formula & symmetry & case & method & remark & result & lab value \\
\hline
tetragonal Ga$_{3}$As$_{2}$Sb & I$\bar{4}$m2, no. 119 & - & PBE & doubtful & elastic constant C44 42.07 GPa; Poisson's ratio (Hill average) 0.253; Vickers hardness (empirical estimate) 4.988 GPa; longitudinal speed of sound in a polycrystal 4.410 km/s; transverse speed of sound in a polycrystal 2.537 km/s; elastic Debye temperature 283.4 K & - \\
cubic LaO & Fm$\bar{3}$m, no. 225 & in the CeO lattice & r2SCAN & - & elastic constant C44 50.44 GPa; Poisson's ratio (Hill average) 0.327; longitudinal speed of sound in a polycrystal 6.149 km/s; transverse speed of sound in a polycrystal 3.114 km/s; elastic Debye temperature 418.7 K & unstrained LaO (Fm-3m): Debye temperature 305 K (polycrystal, calorimetric, normal-state heat capacity) \\
VTaC2 & P4/mmm & - & SevenNet-l3i5 (machine-learned potential) & - & elastic constant C44 105.3 GPa; Poisson's ratio (Hill average) 0.294; longitudinal speed of sound in a polycrystal 7.140 km/s; transverse speed of sound in a polycrystal 3.857 km/s; elastic Debye temperature 587.4 K & - \\
cubic MnFe$_{3}$ & Pm$\bar{3}$m, no. 221 & - & PBEsol & doubtful & elastic constant C44 253.1 GPa; Drude plasma energy (mean over directions) 7.093 eV; Poisson's ratio (Hill average) 0.269; longitudinal speed of sound in a polycrystal 7.715 km/s; transverse speed of sound in a polycrystal 4.339 km/s; elastic Debye temperature 668.1 K & - \\
alpha-Ta & - & - & PBEsol & - & elastic constant C44 81.53 GPa & C44 83 GPa (single crystal) \\
tetragonal Pt$_{3}$CoSi$_{4}$ & I4mm, no. 107 & - & MACE-MPA-0 (machine-learned potential) & - & elastic constant C44 79.49 GPa; Poisson's ratio (Hill average) 0.340; longitudinal speed of sound in a polycrystal 5.131 km/s; transverse speed of sound in a polycrystal 2.529 km/s; elastic Debye temperature 352.9 K & - \\
wurtzite InSb & - & - & PBEsol & - & elastic constant C44 16.26 GPa; Poisson's ratio (Hill average) 0.299; Vickers hardness (empirical estimate) 2.993 GPa; longitudinal speed of sound in a polycrystal 3.491 km/s; transverse speed of sound in a polycrystal 1.870 km/s; elastic Debye temperature 190.7 K & InSb (F-43m): Poisson's ratio 0.298 (isotropic average of measured elastic constants), Knoop hardness 2.2 GPa, longitudinal speed of sound 3.59 km/s (293 K), transverse speed of sound 1.91 km/s (293 K), Debye temperature 203 K (referred to 0 K) \\
hexagonal ordered Ta$_{0.8}$Nb$_{0.2}$P & P$\bar{6}$m2, no. 187 & - & PET-MAD-S 1.6 (machine-learned potential) & - & elastic constant C44 163.4 GPa; Poisson's ratio (Hill average) 0.224; longitudinal speed of sound in a polycrystal 5.538 km/s; transverse speed of sound in a polycrystal 3.301 km/s; elastic Debye temperature 433.9 K & - \\
rhombohedral ordered In$_{0.75}$Al$_{0.25}$P$_{0.5}$Sb$_{0.5}$ & R3m, no. 160 & - & PBE & - & elastic constant C44 21.64 GPa; Poisson's ratio (Hill average) 0.290; Vickers hardness (empirical estimate) 3.512 GPa; longitudinal speed of sound in a polycrystal 4.092 km/s; transverse speed of sound in a polycrystal 2.226 km/s; elastic Debye temperature 238.1 K & - \\
Al2PAs & P-4m2 & - & PET-MAD-S 1.6 (machine-learned potential) & - & elastic constant C44 57.23 GPa; Poisson's ratio (Hill average) 0.252; Vickers hardness (empirical estimate) 6.589 GPa; longitudinal speed of sound in a polycrystal 6.555 km/s; transverse speed of sound in a polycrystal 3.777 km/s; elastic Debye temperature 447.7 K & - \\
AlIn2GaO6 & R3 & - & MACE-MPA-0 (machine-learned potential) & - & elastic constant C44 73.60 GPa; Poisson's ratio (Hill average) 0.307; longitudinal speed of sound in a polycrystal 6.752 km/s; transverse speed of sound in a polycrystal 3.561 km/s; elastic Debye temperature 530.0 K & - \\
trigonal HgSiNP & P3m1, no. 156 & - & optB88-vdW & - & elastic constant C44 27.98 GPa; Poisson's ratio (Hill average) 0.299; longitudinal speed of sound in a polycrystal 4.690 km/s; transverse speed of sound in a polycrystal 2.511 km/s; elastic Debye temperature 319.7 K & - \\
delta-TiN & - & - & LDA & - & elastic constant C44 170.6 GPa; Poisson's ratio (Hill average) 0.236; longitudinal speed of sound in a polycrystal 10.33 km/s; transverse speed of sound in a polycrystal 6.069 km/s; elastic Debye temperature 958.1 K & C44 163 GPa (cubic), Poisson's ratio 0.22 (ceramic), longitudinal speed of sound 9.4 km/s (Brillouin scattering), transverse speed of sound 5.72 km/s (Brillouin scattering), Debye temperature 636 K (rock-salt (B1)) \\
L12 Pd$_{3}$Ti & Pm$\bar{3}$m, no. 221 & - & r2SCAN & - & elastic constant C44 118.1 GPa; Poisson's ratio (Hill average) 0.299; longitudinal speed of sound in a polycrystal 5.602 km/s; transverse speed of sound in a polycrystal 3.002 km/s; elastic Debye temperature 406.4 K & - \\
InGa3Te4 & P3m1 & - & PBE+D3(BJ) & - & elastic constant C44 10.35 GPa; Poisson's ratio (Hill average) 0.242 & - \\
trigonal ordered In$_{0.75}$Ga$_{1.25}$NAs & P3m1, no. 156 & - & PET-MAD-S 1.6 (machine-learned potential) & - & elastic constant C44 36.02 GPa & - \\
Ta2Nb3N5 & R-3m & - & PET-MAD-S 1.6 (machine-learned potential) & - & elastic constant C44 155.7 GPa; Poisson's ratio (Hill average) 0.345; longitudinal speed of sound in a polycrystal 5.685 km/s; transverse speed of sound in a polycrystal 2.769 km/s; elastic Debye temperature 418.9 K & - \\
tetragonal ordered Sc$_{0.5}$Ga$_{0.5}$N & P4/mmm, no. 123 & - & PBEsol & - & elastic constant C44 155.4 GPa & - \\
Zn5HgSe5Te & P3m1 & - & Stillinger-Weber (force field) & - & elastic constant C44 22.64 GPa & - \\
tetragonal AuPd$_{6}$Al & P4/mmm, no. 123 & - & SevenNet-0 (machine-learned potential) & - & elastic constant C44 53.25 GPa & - \\
Zr2MoN3 & P-3m1 & - & PET-OMat-S (machine-learned potential) & - & elastic constant C44 171.7 GPa; Poisson's ratio (Hill average) 0.344; longitudinal speed of sound in a polycrystal 6.876 km/s; transverse speed of sound in a polycrystal 3.355 km/s; elastic Debye temperature 498.1 K & - \\
NaLaRu2O6 & P4/mmm & - & MACE-MPA-0 (machine-learned potential) & - & elastic constant C44 41.30 GPa; Poisson's ratio (Hill average) 0.374; longitudinal speed of sound in a polycrystal 6.206 km/s; transverse speed of sound in a polycrystal 2.784 km/s; elastic Debye temperature 402.8 K & - \\
Mg5Zn3SSe7 & R3m & - & PET-OMat-S (machine-learned potential) & - & elastic constant C44 15.66 GPa & - \\
tetragonal TiBa$_{2}$O$_{4}$ & I4/mmm, no. 139 & in the Sr$_{2}$TiO$_{4}$ lattice & MACE-MPA-0 (machine-learned potential) & - & elastic constant C44 27.90 GPa & - \\